Calculated properties

Crystal & Space group & Case & Method & Result & measured \\
\hline
CsICl2 & P63/mmc & cell parameters taken from RbICl2 & WC & calculated minimum direct band gap 2.138 eV & - \\
SrBiPO6 & P312 & cell parameters taken from BaBiPO6 & TASK & calculated minimum direct band gap 2.354 eV & - \\
Ba2LaNbO6 & R-3 & -1.6% (0001) biaxial strain & r2SCAN & calculated minimum direct band gap 3.774 eV & - \\
YGaN2 & P-4m2 & +0.5% uniaxial strain parallel to [100] & HSE06 & calculated minimum direct band gap 2.890 eV & - \\
AgHg2BS4 & I-4 & - & r2SCAN & calculated minimum direct band gap 0.613 eV & - \\
InSnTe3 & P-31m & - & HISS & calculated minimum direct band gap 1.208 eV & - \\
MgSiO3 & Ibam & +2.25% shear strain between [001] and [010] & PBEsol & calculated minimum direct band gap 4.667 eV & unstrained MgSiO3 (enstatite, Pbca): band gap = 8.8 eV (300 K, normal-incidence specular reflectance) \\
Al3PSb2 & P3m1 & - & HISS+SOC & calculated minimum direct band gap 0.798 eV & - \\
Sr4OSe3 & R-3m & - & MN15 & calculated minimum direct band gap 4.568 eV & - \\
Hg2AsI2 & P-1 & under 2 GPa & r²SCAN+D3(BJ)-ATM+SOC & calculated minimum direct band gap 1.725 eV & - \\
RbCl3 & R-3m & cell parameters taken from KCl3 & r2SCAN & calculated minimum direct band gap 3.265 eV & - \\
half-Heusler HfPtGe & - & +2.4% uniaxial strain parallel to [001] & PBEsol & calculated minimum direct band gap 1.206 eV & - \\
Al2AsSb & R3m & +1% uniaxial strain along [11-20] & vdW-DF-cx & calculated minimum direct band gap 0.487 eV & - \\
Cd3SnSe4 & I-42m & - & LDA & calculated minimum direct band gap 1.437 eV & - \\
YAgS2 & C2 & cell parameters taken from ScAgS2 & PBEsol & calculated minimum direct band gap 1.072 eV & - \\
AuBiW2O8 & I-4 & - & SCAN & calculated minimum direct band gap 1.934 eV & - \\
RbInO2 & R3m & - & HSE06 & calculated minimum direct band gap 3.778 eV & - \\
Li2CdGeSe2Te2 & C2 & - & optB86b-vdW & calculated minimum direct band gap 1.078 eV & - \\
Cs2SeI4 & I4/mmm & +2.4% biaxial (001) strain at constant perpendicular cell length & WC & calculated minimum direct band gap 1.627 eV & - \\
Rb4NaH5 & R-3m & - & r2SCAN & calculated minimum direct band gap 3.375 eV & - \\
MgScGaS4 & Imma & on the lattice of MgScInS4 & HSE06 & calculated minimum direct band gap 1.353 eV & - \\
MgZnO2 & R-3m & - & r2SCAN & calculated minimum direct band gap 3.702 eV & MgZnO2 (alloy, P63mc): band gap = 4.5 eV (film) \\
Bi4O7 & P-1 & +3% biaxial strain in the (100) plane, other dimensions held & PBEsol & calculated minimum direct band gap 1.260 eV & unstrained Bi4O7 (P-1): band gap = 1.89 eV (optical gap quoted from earlier work) \\
K2HfH6 & P-62m & +1.5% biaxial (0001) strain at constant perpendicular cell length & HSE06 & calculated minimum direct band gap 5.226 eV & - \\
pyrochlore Lu2Ti2O7 & - & - & r²SCAN+D3(BJ)-ATM & calculated minimum direct band gap 3.135 eV & - \\
AgSbF4 & P4/mmm & - & TPSSh & calculated minimum direct band gap 2.991 eV & - \\
smithsonite (ZnCO3) & R-3c & at 6 GPa & DD-RSH-CAM & calculated minimum direct band gap 9.435 eV & - \\
MgAg2SiSe4 & I-42m & - & HISS+SOC & calculated minimum direct band gap 2.245 eV & - \\
ScGaAlN3 & Imm2 & -3% biaxial (001) strain at constant perpendicular cell length & HSE06 & calculated minimum direct band gap 3.025 eV & - \\
HgF2 & Pnma & - & DD-r²SCANH & calculated minimum direct band gap 4.186 eV & - \\
WAlO4 & C2/m & -1% biaxial strain in the (010) plane & HSE06 & calculated minimum direct band gap 2.395 eV; strain energy Es 3.331 meV per atom; average in-plane stress (tensile positive) -5.457 GPa & - \\
LuGa2N3 & Imm2 & - & r2SCAN & calculated minimum direct band gap 2.620 eV & - \\